First-principles data

With revPBE, we obtain for hexagonal Ga3PAs2 (#186) (remark: doubtful: it includes the strain energy of another functional's geometry) a formation energy of -0.33 eV per atom.

With MACE-MPA-0 (machine-learned potential), we obtain for TiNbMo2N4 (Cm) a volume of 10.5 Å³ per atom.

With DFT-PBE, we obtain for Ca3LaGe8 (P-4m2) (-0.5% biaxial strain in the (100) plane) a volume of 24.2 Å³ per atom.

With PBE+U, we obtain for monoclinic Fe3LaB4O12 (#5) a formation energy of -2.59 eV per atom.

Calculations on cubic In2Ag (#225) with LAK yield a density of states within about 0.2 eV of the Fermi level of 0.381 states/eV per atom and a mean Fermi velocity of 12.48 10⁵ m/s.

Experiment gives Sc2O3 (Ia-3) a volume of 11.89 Å³/atom (296 K, diffraction). With PET-MAD-S 1.6 (machine-learned potential), we obtain for Sc2O3 (P-3m1) a volume of 11.0 Å³ per atom.

Calculations on VTi2NbSi8 (Amm2) with DFT-PBEsol yield a density of states within about 0.4 eV of the Fermi level of 0.438 states/eV per atom.

With DFT-PBEsol, we obtain for TiMoN2 (P-6m2) (P-6m2 order with 12% unlike pairs) a computed band gap of 0.00 eV.

Calculations on Ge3Si3N8 (C2) (+2.4% uniaxial strain along [001]) with DFT-PBEsol yield an energy relative to the unstrained cell of 3.608 meV/atom and a uniaxial stress, positive in tension of 4.672 GPa.

Calculations on tetragonal NbSc2NaO6 (#99) with DFT (LDA) yield a formation energy of -3.08 eV per atom.

Calculations on tetragonal AlInSb2 (#115) (+0.8% strain applied along the [001] axis) with PET-MAD-S 1.6+D3(BJ) (machine-learned potential) yield a lowest optical phonon at the zone centre (negative if imaginary) of 46.15 cm⁻¹.

Calculations on LiNbO2 (P63/mmc) (+1% biaxial strain in the (0001) plane) with DFT-PBEsol (remark: without LO-TO splitting) yield a highest zone-center phonon of 691 cm⁻¹.